Calculated properties

Calculations on FeGeSSe (Pmc21) with PBEsol (remark: not the ground state) yield a mass density of 5.540 g/cm³, a mean distance to the closest neighbouring atom of 2.458 Å, a unit-cell parameter a of 3.736 Å, a unit-cell edge length b of 3.761 Å, a c lattice constant of 10.22 Å and an average nearest-neighbor distance at the 3-coordinate Fe site of 2.464 Å.
With LDA, we obtain for Re3Mn3Sn2 (Pm) a mass density of 14.07 g/cm³, a mean distance to the closest neighbouring atom of 2.512 Å, a unit-cell parameter a of 5.258 Å, a unit-cell edge length b of 4.146 Å, a c lattice constant of 5.385 Å and a conventional unit-cell parameter β of 104.9 degrees.
Calculations on Co2Ni (I4/mcm) with PBEsol yield a mass density of 8.816 g/cm³, a mean distance to the closest neighbouring atom of 2.243 Å, a unit-cell parameter a of 5.460 Å, a c lattice constant of 4.463 Å and an average nearest-neighbor distance at the 10-coordinate Ni site of 2.343 Å.
With PBE, we obtain for SiNb3C2N2 (P-6m2) a mass density of 7.021 g/cm³, a mean distance to the closest neighbouring atom of 2.140 Å, a unit-cell parameter a of 2.987 Å, a c lattice constant of 10.98 Å and an average nearest-neighbor distance at the 6-coordinate Si site of 2.095 Å.
Calculations on Hf4Co7Ge6 (Im-3m) with LDA yield a mass density of 11.48 g/cm³, a mean distance to the closest neighbouring atom of 2.458 Å, a unit-cell parameter a of 7.675 Å and an average nearest-neighbor distance at the 12-coordinate Hf site of 2.738 Å.
With PBEsol, we obtain for Ga4Se3Te3 (C2) a mass density of 5.383 g/cm³, a mean distance to the closest neighbouring atom of 2.489 Å, a unit-cell parameter a of 12.09 Å, a unit-cell edge length b of 7.059 Å, a c lattice constant of 7.639 Å and a conventional unit-cell parameter β of 121.8 degrees.
Calculations on RbZn2Al2 (I4/mmm) with LDA yield a mass density of 4.115 g/cm³, a mean distance to the closest neighbouring atom of 2.770 Å, a unit-cell parameter a of 4.476 Å, a c lattice constant of 10.89 Å and an average nearest-neighbor distance at the 16-coordinate Rb site of 3.493 Å.
Calculations on In6P5As (P3m1) with PBEsol yield a mass density of 4.921 g/cm³, a mean distance to the closest neighbouring atom of 2.551 Å, a unit-cell parameter a of 4.181 Å, a c lattice constant of 20.48 Å and an average nearest-neighbor distance at the 4-coordinate In site of 2.560 Å.
Calculations on Ca6SnGeO2 (P4/mmm) (P4/mmm order with 33% unlike pairs) with PBEsol yield a mass density of 3.646 g/cm³ and a mean distance to the closest neighbouring atom of 2.551 Å.
With PBEsol, we obtain for Ta3WC4 (Pm-3m) a mass density of 14.96 g/cm³, a mean distance to the closest neighbouring atom of 2.207 Å, a unit-cell parameter a of 4.414 Å and an average nearest-neighbor distance at the 6-coordinate W site of 2.207 Å.
With PBEsol, we obtain for HfGeSi2O8 (C2) a mass density of 3.493 g/cm³, a mean distance to the closest neighbouring atom of 1.662 Å, a unit-cell parameter a of 7.488 Å, a unit-cell edge length b of 7.462 Å, a c lattice constant of 7.408 Å and a conventional unit-cell parameter β of 90.87 degrees.
Calculations on Pb2MgSe3 (P-3m1) with PBE yield a mass density of 6.936 g/cm³, a mean distance to the closest neighbouring atom of 2.952 Å, a unit-cell parameter a of 4.219 Å, a c lattice constant of 10.49 Å and an average nearest-neighbor distance at the 6-coordinate Mg site of 2.835 Å.
With PBEsol, we obtain for Sc2O3 (R-3) a mass density of 3.775 g/cm³, a mean distance to the closest neighbouring atom of 2.051 Å, a unit-cell parameter a of 5.360 Å, a c lattice constant of 14.63 Å and a shortest interatomic distance involving Sc of 2.036 Å. In experiments on Sc2O3 (body-centred cubic, Ia-3), the density is 3.864 g/cm³.
Calculations on Sr2ZrTiO6 (I4/m) with PBEsol yield a mass density of 5.340 g/cm³, a mean distance to the closest neighbouring atom of 2.099 Å, a unit-cell parameter a of 5.619 Å, a c lattice constant of 8.085 Å and an average nearest-neighbor distance at the 6-coordinate Zr site of 2.078 Å.
With r2SCAN, we obtain for MgGa2C2 (P-6m2) a mass density of 4.622 g/cm³, a unit-cell parameter a of 3.577 Å and an average nearest-neighbor distance at the 5-coordinate Ga site of 2.257 Å.
With r2SCAN, we obtain for NiAs-type PtSb (P63/mmc) a mass density of 12.59 g/cm³, a mean distance to the closest neighbouring atom of 2.770 Å, a unit-cell parameter a of 4.182 Å, a c lattice constant of 5.518 Å and an average nearest-neighbor distance at the 6-coordinate Sb site of 2.781 Å. Experiment gives PtSb (P63/mmc) a = 4.13, c = 5.482 Å (NiAs type).
With PBEsol, we obtain for GeSiC2 (P3m1) a mass density of 4.664 g/cm³, a mean distance to the closest neighbouring atom of 1.914 Å, a unit-cell parameter a of 3.151 Å, a c lattice constant of 10.33 Å and an average nearest-neighbor distance at the 4-coordinate Ge site of 1.954 Å.
With PBEsol, we obtain for Na2InScO4 (P-3m1) a mass density of 3.821 g/cm³, a mean distance to the closest neighbouring atom of 2.123 Å, a unit-cell parameter a of 3.258 Å, a c lattice constant of 12.76 Å and an average nearest-neighbor distance at the 2-coordinate Na site of 2.108 Å.
Calculations on Y2CO (R-3m) with PBEsol yield a mass density of 5.739 g/cm³, a mean distance to the closest neighbouring atom of 2.450 Å, a unit-cell parameter a of 3.489 Å, a c lattice constant of 16.95 Å and an average nearest-neighbor distance at the 6-coordinate Y site of 2.460 Å.
With PBEsol, we obtain for Ti3Zn5 (P4/mmm) a mass density of 6.718 g/cm³, a mean distance to the closest neighbouring atom of 2.692 Å, a unit-cell parameter a of 2.783 Å, a c lattice constant of 15.02 Å and an average distance from the Zn site to its first coordination shell of 2.795 Å.
Calculations on GePbC2 (P-6m2) with rVV10 yield a mass density of 6.640 g/cm³, a mean distance to the closest neighbouring atom of 2.056 Å, a unit-cell parameter a of 3.561 Å, a c lattice constant of 6.921 Å and an average nearest-neighbor distance at the 3-coordinate Pb site of 2.056 Å.
With PBE, we obtain for CaF2 (Fm-3m) a mass density of 3.103 g/cm³, a mean distance to the closest neighbouring atom of 2.385 Å, a unit-cell parameter a of 5.508 Å and an average nearest-neighbor distance at the 8-coordinate Ca site of 2.385 Å. As measured, CaF2 (Fm-3m) has a density of 3.18 g/cm³ (cubic, 293 K) and a = 5.463 Å (fluorite type).
Calculations on SnCd2Se2Te (P-3m1) with PBEsol yield a mass density of 6.913 g/cm³, a mean distance to the closest neighbouring atom of 2.896 Å, a unit-cell parameter a of 4.172 Å, a c lattice constant of 10.02 Å and an average nearest-neighbor distance at the 6-coordinate Cd site of 2.917 Å.
With PBE, we obtain for LuGaAl2S6 (R3) a mass density of 4.173 g/cm³, a mean distance to the closest neighbouring atom of 2.433 Å, a unit-cell parameter a of 6.312 Å, a c lattice constant of 16.99 Å and an average nearest-neighbor distance at the 6-coordinate Lu site of 2.654 Å.
With PBE, we obtain for GaN a mass density of 5.912 g/cm³, a mean distance to the closest neighbouring atom of 1.967 Å, a unit-cell parameter a of 3.218 Å, a c lattice constant of 5.243 Å and an average nearest-neighbor distance at the 4-coordinate N site of 1.969 Å. As measured, it has a density of 6.1 g/cm³ (hexagonal, 293 K) and a = 3.189, c = 5.185 Å (300 K).
Calculations on TiNbAl6 (P4/mmm) with PBEsol yield a mass density of 4.023 g/cm³, a mean distance to the closest neighbouring atom of 2.698 Å, a unit-cell parameter a of 3.816 Å, a c lattice constant of 8.580 Å and an average nearest-neighbor distance at the 12-coordinate Nb site of 2.821 Å.
Calculations on Ta2Mo2O11 (R-3m) with PBE+D3(BJ) yield a mass density of 5.145 g/cm³, a mean distance to the closest neighbouring atom of 1.812 Å, a unit-cell parameter a of 5.672 Å, a c lattice constant of 25.36 Å and an average nearest-neighbor distance at the 6-coordinate Ta site of 1.983 Å. As measured, Ta2Mo2O11 (R-3m) has a = 5.627, c = 25.142 Å (single crystal, X-ray diffraction).
With PBEsol, we obtain for rutile VO2 (remark: doubtful) a mass density of 4.804 g/cm³, a mean distance to the closest neighbouring atom of 1.897 Å, a unit-cell parameter a of 4.571 Å, a c lattice constant of 2.745 Å and an average nearest-neighbor distance at the 6-coordinate V site of 1.905 Å. Experimentally, VO2 (P42/mnm) has a density of 4.65 g/cm³ (C4 (rutile type)) and a = 4.54 Å (rutile, X-ray diffraction).
With PBE, we obtain for Pb3ZrHf2O9 (Pm) a mass density of 9.139 g/cm³, a mean distance to the closest neighbouring atom of 2.124 Å, a unit-cell parameter a of 5.906 Å, a unit-cell edge length b of 4.148 Å, a c lattice constant of 9.471 Å and a conventional unit-cell parameter β of 108.1 degrees.
Calculations on CoPd2Si6 (Immm) with PBEsol yield a mass density of 5.590 g/cm³, a mean distance to the closest neighbouring atom of 2.343 Å, a unit-cell parameter a of 3.889 Å, a unit-cell edge length b of 5.726 Å, a c lattice constant of 11.75 Å and an average nearest-neighbor distance at the 8-coordinate Pd site of 2.475 Å.
With PBEsol, we obtain for K3CoF6 (Fm-3m) (+3% biaxial strain in the (001) plane) a mass density of 2.772 g/cm³, a mean distance to the closest neighbouring atom of 2.210 Å, a shortest Co–neighbor distance in the first coordination shell of 1.873 Å, a maximum first-shell Co–neighbour separation r_max of 1.951 Å and an out-of-plane strain ε⊥ for the (001) orientation of -1.340 %. In experiments on unstrained K3CoF6 (cubic, Fm-3m), the density is 3.11 g/cm³.
With PBEsol, we obtain for BaScSiH (P-6m2) a mass density of 4.020 g/cm³, a mean distance to the closest neighbouring atom of 2.501 Å, a unit-cell parameter a of 4.683 Å, a c lattice constant of 4.598 Å and an average distance from the Sc site to its first coordination shell of 2.299 Å.